Calculated properties

PBE predicts that tetragonal Nb₄NiP (space group P4/mcc, #124) has a lattice constant a of 6.164 Å and a lattice constant c of 5.011 Å.
Experiment gives Li8PbO6 (R-3) at ambient pressure a = 5.543, c = 15.63 Å (diffraction). r2SCAN gives Li8PbO6 (space group R-3) (at 2.5 GPa) a lattice constant a of 5.475 Å, a lattice constant c of 15.49 Å, a density of 4.445 g/cm³, a mean distance to the nearest neighbour of 1.913 Å and a mean distance from the Pb site to its 6 nearest neighbours of 2.184 Å.
PBEsol predicts that AlBN2 (space group P3m1) has a lattice constant a of 2.851 Å, a lattice constant c of 4.669 Å, a density of 3.324 g/cm³, a mean distance to the nearest neighbour of 1.641 Å, a shortest distance from N to its first shell of neighbours of 1.518 Å and a longest distance from N to its first shell of neighbours of 1.891 Å.
In experiments on SrSnO3 (orthorhombic, Pnma) at ambient pressure, the density is 6.56 g/cm³ (powder, X-ray density). r2SCAN gives cubic SrSnO3 (space group Pm-3m) (at 2.5 GPa) a lattice constant a of 4.047 Å, a density of 6.370 g/cm³, a mean distance to the nearest neighbour of 2.191 Å, a shortest distance from Sr to its first shell of neighbours of 2.862 Å, a longest distance from Sr to its first shell of neighbours of 2.862 Å and a change in volume of -1.436 %.
r2SCAN gives HfZr2N3 (space group P-3m1) (-1.2% uniaxial strain along [11-20]) a lattice constant a of 3.220 Å, a lattice constant c of 15.93 Å, a density of 9.431 g/cm³, a mean distance to the nearest neighbour of 2.257 Å, a shortest distance from Hf to its first shell of neighbours of 2.227 Å and a longest distance from Hf to its first shell of neighbours of 2.249 Å.
PBE+D3(BJ) predicts that trigonal ordered In₀.₇₅Ga₀.₂₅Se₀.₇₅S₀.₂₅ (space group P3m1, #156) has a lattice constant a of 3.928 Å, a lattice constant c of 16.35 Å, a density of 5.193 g/cm³, a mean distance to the nearest neighbour of 2.585 Å, a shortest distance from S to its first shell of neighbours of 2.545 Å and a longest distance from S to its first shell of neighbours of 2.545 Å.
In experiments on unstrained CdTe (wurtzite, P63mc), a = 4.57, c = 7.47 Å (298 K) and the density is 5.9 g/cm³ (300 K). PBEsol gives wurtzite cadmium telluride (-0.8% equibiaxial strain in (0001)) a lattice constant a of 4.532 Å, a lattice constant c of 7.541 Å, a density of 5.942 g/cm³, a mean distance to the nearest neighbour of 2.791 Å, a shortest distance from Cd to its first shell of neighbours of 2.791 Å and a longest distance from Cd to its first shell of neighbours of 2.801 Å.
PBEsol gives tetragonal Sr₂RuNbO₆ (space group P4/mmm, #123) (at 3 GPa) a lattice constant a of 5.563 Å, a lattice constant c of 3.953 Å, a density of 6.313 g/cm³, a mean distance to the nearest neighbour of 2.122 Å, a shortest distance from Sr to its first shell of neighbours of 2.782 Å and a longest distance from Sr to its first shell of neighbours of 2.789 Å.
PBEsol gives CdGeAs4P2 (space group P-6m2) (at 3 GPa) a lattice constant a of 3.558 Å, a lattice constant c of 13.16 Å, a density of 6.295 g/cm³, a mean distance to the nearest neighbour of 2.574 Å, a shortest distance from Ge to its first shell of neighbours of 2.661 Å and a longest distance from Ge to its first shell of neighbours of 2.661 Å.
PBE gives tetragonal Pb₃HfTi₂O₉ (space group P4/mmm, #123) a lattice constant a of 4.051 Å, a lattice constant c of 12.02 Å, a density of 8.752 g/cm³ and a mean distance to the nearest neighbour of 2.151 Å.
PBEsol gives rhombohedral VAlO₃ (space group R3̄, #148) a lattice constant a of 4.842 Å, a lattice constant c of 13.64 Å, a density of 4.531 g/cm³, a mean distance to the nearest neighbour of 1.881 Å, a shortest distance from V to its first shell of neighbours of 1.981 Å and a longest distance from V to its first shell of neighbours of 2.041 Å.
Measurements on unstrained AgGaS2 (chalcopyrite, I-42d) find a = 5.754, c = 10.3 Å and a density of 4.72 g/cm³ (X-ray). PBE predicts that tetragonal silver gallium sulfide (+1% equibiaxial strain in (001)) has a lattice constant a of 5.829 Å, a lattice constant c of 10.47 Å, a density of 4.514 g/cm³, a mean distance to the nearest neighbour of 2.383 Å, a shortest distance from Ag to its first shell of neighbours of 2.575 Å and a longest distance from Ag to its first shell of neighbours of 2.575 Å.
PBE predicts that MgIn2N2 (space group R-3m) has a lattice constant a of 3.336 Å, a lattice constant c of 23.29 Å, a density of 6.256 g/cm³ and a mean distance to the nearest neighbour of 2.263 Å.
LDA gives orthorhombic ordered Sc₀.₆In₀.₄N (space group Immm, #71) (at 10 GPa) a lattice constant a of 3.146 Å, a lattice constant b of 4.452 Å, a lattice constant c of 15.62 Å, a density of 6.599 g/cm³, a mean distance to the nearest neighbour of 2.188 Å and a shortest distance from N to its first shell of neighbours of 2.145 Å.
PBE gives Mo6Co8Ni8Ge7 (space group Fm-3m) a lattice constant a of 11.34 Å.
PBEsol gives monoclinic Mn₂Fe₂Co (space group Cm, #8) (+2.4% equibiaxial strain in (001)) (remark: doubtful) a lattice constant a of 8.261 Å, a lattice constant b of 2.473 Å, a lattice constant c of 5.969 Å, a density of 8.889 g/cm³, a mean distance to the nearest neighbour of 2.423 Å and a shortest distance from Fe to its first shell of neighbours of 2.417 Å.
PBE+D3(BJ) predicts that orthorhombic ordered Mo₀.₇₅W₀.₂₅Se₂ (space group Pmm2, #25) (+0.75% equibiaxial strain in (010)) has a lattice constant a of 3.301 Å, a lattice constant b of 12.69 Å, a lattice constant c of 5.718 Å, a density of 7.653 g/cm³, a mean distance to the nearest neighbour of 2.532 Å and a shortest distance from Se to its first shell of neighbours of 2.531 Å.
PBE gives trigonal CoAuCu₂Sn₄ (space group P3m1, #156) (uniaxially strained by -1% along [112̄0]) a lattice constant a of 4.135 Å, a lattice constant c of 10.66 Å, a density of 9.092 g/cm³, a mean distance to the nearest neighbour of 2.629 Å, a shortest distance from Co to its first shell of neighbours of 2.530 Å and a longest distance from Co to its first shell of neighbours of 2.709 Å.
PBEsol predicts that GeSi2O6 (space group C2) (+1.2% uniaxial strain along [001]) has a lattice constant a of 8.628 Å, a lattice constant b of 4.917 Å, a lattice constant c of 5.571 Å, a density of 3.159 g/cm³, a mean distance to the nearest neighbour of 1.639 Å and a shortest distance from Si to its first shell of neighbours of 1.623 Å.
PBE predicts that trigonal YHfZr₂ (space group P3m1, #156) has a lattice constant a of 3.306 Å, a lattice constant c of 31.63 Å, a density of 7.488 g/cm³ and a mean distance to the nearest neighbour of 3.187 Å.
PBEsol predicts that orthorhombic RhIrO₄ (space group Pmn2₁, #31) (uniaxially strained by +1.5% along [100]) has a lattice constant a of 3.171 Å, a lattice constant b of 8.902 Å, a lattice constant c of 4.456 Å, a density of 9.480 g/cm³, a mean distance to the nearest neighbour of 1.943 Å and a shortest distance from Rh to its first shell of neighbours of 1.934 Å.
PBE predicts that tetragonal HfZr₂NbO₈ (space group I4̄, #82) has a lattice constant a of 5.102 Å, a lattice constant c of 10.49 Å, a density of 7.080 g/cm³, a mean distance to the nearest neighbour of 2.032 Å, a shortest distance from Nb to its first shell of neighbours of 1.975 Å and a longest distance from Nb to its first shell of neighbours of 1.975 Å.
PBEsol gives WMoO6 (space group P4/nmm) (-0.5% biaxial strain in the (110) plane) a lattice constant a of 5.277 Å, a lattice constant c of 7.938 Å, a density of 5.645 g/cm³, a mean distance to the nearest neighbour of 1.803 Å, a shortest distance from W to its first shell of neighbours of 1.739 Å and a longest distance from W to its first shell of neighbours of 1.900 Å.
PBE gives BaSrTi2O6 (space group P4/mmm) a lattice constant a of 3.988 Å, a lattice constant c of 7.972 Å, a density of 5.456 g/cm³, a mean distance to the nearest neighbour of 2.146 Å, a shortest distance from Ti to its first shell of neighbours of 1.951 Å and a longest distance from Ti to its first shell of neighbours of 2.035 Å.